Calculated properties

NbTaLiNaO6 [R3, #146] | PW91 (remark: doubtful: it includes the strain energy of another functional's geometry) | E_form -2.68 eV/atom
Al2AsSb [P3m1, #156] | PBE | stiffness matrix element C33 120.9 GPa | stiffness matrix element C44 26.23 GPa
CdSnSe2 [P4/mmm, #123], +2.4% uniaxial strain parallel to [001] | PET-OMAD-S (machine-learned potential) | energy difference ΔE with respect to the unstrained lattice 4.207 meV atom⁻¹ | tension-positive uniaxial stress 2.247 GPa
MoReS2Se2 [P3m1, #156] | PBE+D3(BJ) | mean atomic volume 18.1 A^3/atom
NiPt5Ge2Si2 [Cm, #8] | PBEsol | calculated bandgap energy 0.00 eV
Mo3Ti3C2N4 [P-3m1, #164], using the Hf3Mo3C2N4 cell parameters | r2SCAN | DOS near EF (about ±0.4 eV) 0.492 states/eV per atom
Al9MnNd [P63/mmc, #194] | PBE | mean atomic volume 17.8 A^3/atom
ZrHf [P-6m2, #187], -3% equibiaxial strain in (0001) | TPSS | DOS near EF (about ±0.2 eV) 0.982 states/eV per atom | average Fermi velocity 3.165 10⁵ m/s
tin(IV) chloride [P2/c, #13] | r2SCAN+D3(BJ) | a 6.306 Å | b lattice parameter 7.192 Å | c 6.182 Å | density ρ 3.257 g cm⁻³ | mean nearest-neighbour distance 2.396 Å | angle between the a and c axes of the conventional cell 108.7 °
Mg3FeB8 [Cmmm], +1% biaxial strain in the (001) plane | PET-OMat-S (machine-learned potential) | energy difference ΔE with respect to the unstrained lattice 2.139 meV atom⁻¹ | average in-plane stress (σxx + σyy)/2 (tensile > 0) 3.690 GPa
MoLiP2O8 [P21/c, #14] | r2SCAN (remark: doubtful: it includes the strain energy of another functional's geometry) | E_form -2.19 eV/atom
CsNaCd8Bi6 [Pmmm], -0.75% biaxial strain in the (001) plane | PBE | calculated bandgap energy 0.00 eV
ScInCu2O4 [P-3m1, #164], +1.5% equibiaxial strain in (11-20) | LDA | calculated smallest direct gap 0.792 eV
MnBaSb2 [I4/mmm, #139] | PBEsol | maximum site-projected spin moment 3.645 μB; vs observed: ordered moment = 3.95 μB (for Mn, at 4 K, by neutron diffraction, on a single crystal)
3R-copper indium oxide, -3% uniaxial strain parallel to [0001] | LDA | energy difference ΔE with respect to the unstrained lattice 9.966 meV atom⁻¹
NiPt2Pd [Pmmm, #47], ε = -3.6% along [010], all other strain components zero | LDA (remark: doubtful) | energy difference ΔE with respect to the unstrained lattice 19.28 meV atom⁻¹ | tension-positive uniaxial stress -13.07 GPa
low cristobalite (silicon dioxide) | SevenNet-l3i5 (machine-learned potential) | min. optical phonon freq. at Γ (imag. as negative) 27.99 cm-1
ZnBeSeTe [P3m1, #156] | PBE | stiffness matrix element C13 26.20 GPa | stiffness matrix element C33 127.7 GPa | stiffness matrix element C44 26.47 GPa
Zn3Be2MgSe6 [P31m, #157] | PBE | conduction-band effective mass 0.16 m0
Al3InO6 [Pm, #6] | mBJ | conduction-band effective mass 0.72 m0
Hf3NbFe8 [P3m1], +0.8% uniaxial strain along [0001] | SevenNet-l3i5 (machine-learned potential) | energy difference ΔE with respect to the unstrained lattice 0.512 meV atom⁻¹ | tension-positive uniaxial stress 1.474 GPa
AgNi [P-6m2, #187] | PBEsol | average Fermi velocity 2.790 10⁵ m/s | maximum site-projected spin moment 0.267 μB
Cu2CsBr3 [Cmcm, #63] | PBEsol (remark: without LO-TO splitting) | highest optical phonon frequency at Γ 219 cm-1
MoCrN2 [P4/mmm, #123] | PBE (remark: doubtful) | mean atomic volume 9.6 A^3/atom